Computed values

[HSE06] BaPt₃Ag₂ (P6/mmm), on the lattice of BaPt3Cu2: calculated band gap = 0.00 eV
[WC] Y₃PdZn₂ (P3̄m1): calculated band gap = 0.00 eV
[DD-r2SCANH] LaLuV₂O₈ (I4̄m2), +0.5% biaxial strain in the (001) plane: calculated band gap = 5.55 eV
[DD-r2SCANH] Mg₂CdHgTe₄ (P3m1), +1% biaxial strain in the (0001) plane: calculated band gap = 1.36 eV
[M11] caesium silver bismuth bromide double perovskite, +1.5% biaxial strain in the (001) plane: calculated band gap = 6.73 eV [measured: unstrained Cs2AgBiBr6 (double perovskite, Fm-3m): band gap = 1.95 eV (diffuse reflectance)]
[HSE06] yttrium monoaluminate (P2₁/m): calculated band gap = 5.99 eV
[HSE06] SnBi₄S₇ (P3̄m1), -2.4% uniaxial strain along [11-20]: calculated band gap = 1.08 eV
[BLYP] ordered Mg₀.₂₅Zn₀.₇₅Se (P3m1): calculated band gap = 1.12 eV
[PBEsol] RbLaSnBr₆ (P312), -1% biaxial strain in the (11-20) plane: calculated band gap = 3.10 eV
[HISS] As4Se4Br3Cl (Cm): calculated band gap = 1.79 eV
[r2SCAN+D3(BJ)] ZrSnPtS₆ (P3m1), +1.5% shear strain between [1-100] and [0001]: calculated band gap = 0.85 eV
[sX-LDA] RbCd₄P₂As (P4/mmm): calculated band gap = 0.57 eV
[GW (G0W0@r2SCAN)] AsNO (Cc), on the lattice of PNO: calculated band gap = 4.88 eV
[mBEEF] ZnO (F-43m), -2.4% uniaxial strain along [001] (remark: doubtful: the cell isn't fully relaxed): calculated band gap = 1.25 eV [measured: unstrained ZnO (zinc blende, F-43m): band gap = 3.27 eV]
[HSE06] SnHf2SiO8 (Immm), on the lattice of SnGe2SiO8: calculated band gap = 4.29 eV
[r2SCAN] RhPd₂Sn (P4/mmm), on the lattice of RhNi2Sn: calculated band gap = 0.00 eV
[SG4] Ti₃MgN₂ (P6₃/mmc): calculated band gap = 0.00 eV
[HISS+SOC] InAl₂BAs₄ (Amm2), on the lattice of InAl2BP4: calculated band gap = 0.92 eV
[PBEsol+DMFT] Hf2TiN (Immm): calculated band gap = 0.00 eV
[HSE06] InAl₃As₃P (Pm): calculated band gap = 1.77 eV
[HSE12s] ordered V₃Ge₀.₅Si₀.₅ (Pm3̄): calculated band gap = 0.00 eV
[HSE06] Ca₂PdNiZn (Imm2), +3% biaxial strain in the (001) plane: calculated band gap = 0.00 eV
[LDA] rock-salt baria (Fm3̄m): calculated band gap = 1.76 eV [measured: band gap = 4.2 eV (single crystal)]
[PBEsol+D3] Al2Se2S (Cm): calculated band gap = 1.24 eV
[PBEsol] Pb3ZnSTe2Se (Pm): calculated band gap = 0.48 eV
[HSE06] ordered Sr₀.₅Ca₀.₅S (R3̄m), +2% biaxial strain in the (10-10) plane: calculated band gap = 3.39 eV
[r2SCAN0] ordered Ga₀.₁₂₅Al₀.₈₇₅P (P3m1): calculated band gap = 3.35 eV
[LDA (VWN)] strontium aluminum niobate (Fm3̄m), +1.6% uniaxial strain along [110]: calculated band gap = 2.93 eV
[r2SCAN] calcium monoaluminate (P2₁/m), +0.8% biaxial strain in the (001) plane: calculated band gap = 5.81 eV
[HSE06] LiAg₂NbSe₃S (Cm): calculated band gap = 2.12 eV
[HSE06] Sr₂ZnSe₂F₂ (P4̄m2), on the lattice of Sr2ZnTe2F2: calculated band gap = 2.37 eV
[HSE06] CdIn2SnO6 (R3): calculated band gap = 2.57 eV